DFT results

Within PET-MAD-S 1.6 (machine-learned potential), AlTa3C2 MAX phase (ε_[0001] = -1%, uniaxial) is found to have a volume of 13.1 Å³/atom. Experimentally, unstrained AlTa3C2 (P63/mmc) has a volume of 13.32 Å³/atom (293 K, diffraction).
OsCaO3 (space group #140) (ε_[110] = +1.5%, uniaxial) was studied in PET-MAD-S 1.6 (machine-learned potential), where its volume equals 11.7 Å³/atom.
CoPt3Si4 (space group Pm) (+1% biaxial strain in the (001) plane) was studied in AM05, where its average DOS within approximately ±0.2 eV of the Fermi level equals 0.277 states/eV per atom.
TiLa2CaO6 (space group #148) was studied in HSE06 hybrid DFT, where its calculated E_gap equals 4.90 eV.
Within GGA-PBEsol, SnSi4C5 (space group #156) (remark: without LO-TO splitting) is found to have a top zone-centre optical mode of 921 cm⁻¹.
Within GW (G₀W₀@PBE), Mg4SeTe3 (space group #156) (+1% (0001) biaxial strain) is found to have a calculated E_gap of 3.16 eV.
Within MACE-MPA-0 (machine-learned potential), PbZrCa2O6 (space group #225) is found to have a frequency of the lowest Γ-point optical mode (negative values denote imaginary frequencies) of -238.6 cm⁻¹.
Within GGA-PBE, RuCu2 (space group Fm-3m) is found to have a volume of 15.8 Å³/atom.
Within r2SCAN meta-GGA, Zn2MgO3 (space group #8) is found to have a unit cell dimension a of 11.77 Å, a b-axis length of 3.257 Å, a cell parameter along the c axis of 7.642 Å, a ρ of 4.745 g/cm^3, an average nearest-neighbor distance of 1.969 Å and a ∠(a, c) of the conventional cell of 104.0 deg.
W3Ta (space group #223) (+1% (110) biaxial strain) was studied in GGA-PBEsol, where its ρ equals 18.32 g/cm^3, its average nearest-neighbor distance equals 2.619 Å, its smallest first-neighbour distance of tungsten equals 2.543 Å, its longest W–neighbour distance in the first coordination sphere equals 3.144 Å and its strain perpendicular to the (110) plane equals -1.019 %.
β-Mn2V2O7 (space group C2/m) was studied in PBE+U, where its magnetic moment per atom equals 0.91 μB/atom.
Within GGA-PBE, CoMn2DyGe2 (space group #191) is found to have a volume of 15.8 Å³/atom.
ZnHgTe2 (space group #160) (+1.2% (11-20) biaxial strain) was studied in MACE-MPA-0 (machine-learned potential), where its strain energy per atom equals 2.137 meV atom⁻¹ and its mean in-plane stress (negative in compression) equals 0.849 GPa.
Within GGA-PBEsol, ScTaV2Re2 (space group Imm2) is found to have a unit cell dimension a of 5.087 Å, a b-axis length of 5.153 Å, a cell parameter along the c axis of 7.211 Å, a ρ of 12.30 g/cm^3, an average nearest-neighbor distance of 2.691 Å and a smallest first-neighbour distance of scandium of 2.989 Å.
Au2SiP2 (space group #63) (at 1.5 GPa) was studied in GGA-PBE, where its volume equals 19.7 Å³/atom.
Li6O2ClBr (space group #123) was studied in PBEsol+D3(BJ) (remark: without LO-TO splitting), where its top zone-centre optical mode equals 622 cm⁻¹.